First-principles data

Formula & Space group & System & Method & Result & measured \\
\hline
zinc silicon nitride & P3m1 & (0001)-plane biaxial strain: +2% & DFT (PBEsol) & a-axis length 3.102 angstrom; lattice constant c 5.158 angstrom; mass density 4.694 g/cm^3; mean nearest-neighbour distance 1.793 angstrom; min. Zn–1NN distance 1.950 angstrom; maximum first-shell Zn–neighbour separation r_max 2.089 angstrom & - \\
wurtzite aluminum nitride & - & - & DFT (PBEsol) & a-axis length 3.113 angstrom; lattice constant c 4.982 angstrom; mass density 3.256 g/cm^3; mean nearest-neighbour distance 1.891 angstrom; min. Al–1NN distance 1.891 angstrom; maximum first-shell Al–neighbour separation r_max 1.903 angstrom & a = 3.112, c = 4.98 Å, density = 3.26 g/cm³ (point group 6mm) \\
gallium aluminum nitride GaAlN2 & P4/mmm & [110] axis strained uniaxially by -1.5% & DFT (PBEsol) & a-axis length 2.913 angstrom; lattice constant c 4.164 angstrom; mass density 5.861 g/cm^3; mean nearest-neighbour distance 2.040 angstrom; min. Ga–1NN distance 2.040 angstrom; maximum first-shell Ga–neighbour separation r_max 2.082 angstrom & - \\
zinc-blende ZnS & F-43m & at 3 GPa & DFT (PBEsol) & a-axis length 5.297 angstrom; mass density 4.355 g/cm^3; mean nearest-neighbour distance 2.294 angstrom; min. S–1NN distance 2.294 angstrom; maximum first-shell S–neighbour separation r_max 2.294 angstrom; volume strain εV -3.432 % & ZnS (cubic, F-43m) at ambient pressure: a = 5.41 Å (300 K); ZnS (zinc blende, F-43m) at ambient pressure: density = 4.1 g/cm³ (average for mineral) \\
Al3PSb2 & I-4m2 & - & DFT (PBEsol) & a-axis length 4.196 angstrom; lattice constant c 17.77 angstrom; mass density 3.773 g/cm^3; mean nearest-neighbour distance 2.539 angstrom; min. Sb–1NN distance 2.634 angstrom; maximum first-shell Sb–neighbour separation r_max 2.635 angstrom & - \\
intermetallic Al2Cu & P-3m1 & - & r2SCAN meta-GGA & a-axis length 2.819 angstrom; lattice constant c 6.204 angstrom; mass density 4.571 g/cm^3; mean nearest-neighbour distance 2.556 angstrom & Al2Cu (I4/mcm): density = 4.35 g/cm³ \\
barium magnesium antimonide BaMg2Sb2 & P-3m1 & (0001)-plane biaxial strain: +1.6% & DFT (PBEsol) & a-axis length 4.838 angstrom; lattice constant c 7.971 angstrom; mass density 4.414 g/cm^3; mean nearest-neighbour distance 3.014 angstrom; min. Sb–1NN distance 2.894 angstrom; maximum first-shell Sb–neighbour separation r_max 2.926 angstrom & unstrained BaMg2Sb2 (Al2CaSi2 type, P-3m1): density = 4.47 g/cm³ (X-ray density); unstrained BaMg2Sb2 (P-3m1): a = 4.768, c = 8.129 Å (polycrystal, powder X-ray diffraction) \\
rock-salt RbF & Fm-3m & at 3 GPa & DFT (PBEsol) & a-axis length 5.453 angstrom; mass density 4.280 g/cm^3; mean nearest-neighbour distance 2.726 angstrom; min. F–1NN distance 2.726 angstrom; maximum first-shell F–neighbour separation r_max 2.726 angstrom; volume strain εV -8.149 % & RbF (NaCl structure, Fm-3m) at ambient pressure: a = 5.63 Å (x-ray diffraction); RbF (halite type, Fm-3m) at ambient pressure: density = 3.86 g/cm³ \\
wurtzite silicon carbide & - & (11-20)-plane biaxial strain: +0.8% & DFT (PBEsol) & a-axis length 3.092 angstrom; lattice constant c 5.087 angstrom; mass density 3.178 g/cm^3; mean nearest-neighbour distance 1.888 angstrom; min. Si–1NN distance 1.888 angstrom; maximum first-shell Si–neighbour separation r_max 1.909 angstrom & unstrained SiC (2H wurtzite, P63mc): density = 3.2 g/cm³ (single crystal, X-ray density, X-ray diffraction); unstrained SiC (wurtzite, P63mc): a = 3.076, c = 5.048 Å (298 K) \\
intermetallic TaNi2Ga & Fm-3m & - & DFT (PBEsol) & a-axis length 5.906 angstrom; mass density 11.87 g/cm^3; mean nearest-neighbour distance 2.558 angstrom & a = 5.933 Å (Cu2MnAl type) \\
rock-salt NaCl & Fm-3m & - & DFT (PBEsol) & a-axis length 5.589 angstrom; mass density 2.224 g/cm^3; mean nearest-neighbour distance 2.794 angstrom; min. Cl–1NN distance 2.794 angstrom; maximum first-shell Cl–neighbour separation r_max 2.794 angstrom & a = 5.63 Å (NaCl type, 298 K), density = 2.16 g/cm³ (face-centred cubic) \\
beryllia & P4_2/mnm & - & DFT (PBEsol) & a-axis length 4.611 angstrom; lattice constant c 2.690 angstrom; mass density 2.905 g/cm^3; mean nearest-neighbour distance 1.618 angstrom; min. Be–1NN distance 1.618 angstrom; maximum first-shell Be–neighbour separation r_max 1.671 angstrom & a = 4.75, c = 2.74 Å (β, high-temperature phase, prepared at 2100 C, X-ray diffraction), density = 2.69 g/cm³ (rutile, high-temperature form, above about 2050 C) \\
rock-salt TiN & Fm-3m & at 6 GPa & DFT (PBEsol) & a-axis length 4.177 angstrom; mass density 5.639 g/cm^3; mean nearest-neighbour distance 2.089 angstrom; min. N–1NN distance 2.089 angstrom; maximum first-shell N–neighbour separation r_max 2.089 angstrom; volume strain εV -1.901 % & TiN (cubic, Fm-3m) at ambient pressure: density = 5.44 g/cm³ (theoretical density); TiN (fcc rocksalt, Fm-3m) at ambient pressure: a = 4.242 Å (ceramic, X-ray diffraction) \\
alpha-Zr2N2S & - & - & DFT (PBEsol) & a-axis length 3.592 angstrom; lattice constant c 6.367 angstrom; mass density 5.661 g/cm^3; mean nearest-neighbour distance 2.256 angstrom; min. S–1NN distance 2.798 angstrom; maximum first-shell S–neighbour separation r_max 3.114 angstrom & a = 3.605, c = 6.421 Å (powder, diffraction) \\
white tin (tin) & - & - & DFT (PBEsol) & a-axis length 5.825 angstrom; lattice constant c 3.167 angstrom; mass density 7.337 g/cm^3; mean nearest-neighbour distance 3.018 angstrom; min. Sn–1NN distance 3.018 angstrom; maximum first-shell Sn–neighbour separation r_max 3.167 angstrom & a = 5.832, c = 3.181 Å (β (white tin, tetragonal), 298 K), density = 7.31 g/cm³ (white, tetragonal, 298 K) \\
L12 TiZn3 & Pm-3m & - & DFT (PBEsol) & a-axis length 3.855 angstrom; mass density 7.073 g/cm^3; mean nearest-neighbour distance 2.726 angstrom & a = 3.932 Å (diffraction) \\